Calculated properties

CdSO4 [Cmcm] by r2SCANh -> theoretical minimum direct energy gap 5.19 eV, theoretical density 4.41 g/cm3, decomposition energy ΔE_d (compound minus competing phases) -95 meV atom⁻¹ [experiment: CdSO4 (Pmn21): density = 4.691 g/cm³ (293 K)]
CsPbBr3 [R-3m] by HSEsol -> V/N 41 A^3/atom [experiment: CsPbBr3 (Pnma): volume = 39.83 Å³/atom (diffraction)]
PbSe [Cmcm, no. 63], gap: HSE06, wavelength: 589, thickness: 500 by r2SCAN+rVV10 with independent particles and HSE06's gap -> ε_∞ (IPA) 14.79 [experiment: PbSe (Fm-3m): electronic permittivity = 25.2 (298 K)]
NiFeP₂S₆ [C2, no. 5] by r2SCAN+rVV10 -> formation enthalpy -0.4 eV/atom
Mn5P2Se2 [P-3m1] by r2SCAN+rVV10 -> theoretical minimum direct energy gap 0.72 eV
CoP₄O₁₁ [P2₁/c, no. 14] by r2SCAN+U -> theoretical density 2.84 g/cm3, decomposition energy ΔE_d (compound minus competing phases) -8 meV atom⁻¹
Sr₃CrO₅ [Pmmm, no. 47] by r2SCAN+U (remark: the magnetic order is undecided) -> highest magnetic moment on any atom 1.66 Bohr magnetons, magnetization 0.00 T, magnitude of the spin polarisation P at the Fermi energy 0.0 %, E(lowest non-FM order) − E(FM) -4 meV per magnetic atom
Ruddlesden–Popper KLaTiO₄ by r²SCAN -> formation enthalpy -3.2 eV/atom
CsMnF₄ [Pmma, no. 51] by r2SCAN+U -> theoretical density 4.39 g/cm3
Cs₂NiAs₂ [Cmcm, no. 63] by r2SCANh -> V/N 32 A^3/atom
Au₂InAl₂ [P6₃/mmc, no. 194] by r²SCAN -> theoretical density 9.45 g/cm3, decomposition energy ΔE_d (compound minus competing phases) 13 meV atom⁻¹, cohesive energy of the solid 3.67 eV/atom, density of states at the Fermi level 0.37 per eV per atom
Ti₄TaTc₄ [I4mm, no. 107] by r2SCAN+rVV10 -> decomposition energy ΔE_d (compound minus competing phases) 23 meV atom⁻¹, density of states at the Fermi level 0.90 per eV per atom
Mn3GeO5 [P-31m] by r2SCAN+U -> theoretical density 4.05 g/cm3
2H-BaMnO₃ [P6₃/mmc, no. 194] by r2SCAN+U -> theoretical density 5.83 g/cm3, decomposition energy ΔE_d (compound minus competing phases) -26 meV atom⁻¹ [experiment: BaMnO3 (β, hexagonal, P63/mmc): density = 6.11 g/cm³ (X-ray density)]
SrCuSF [P4/nmm, no. 129] by r²SCAN -> bulk modulus K 74 GPa
CrCo₄Ga₂Si [P4/mmm, no. 123] by r²SCAN -> net magnetization 0.6 μ_B/atom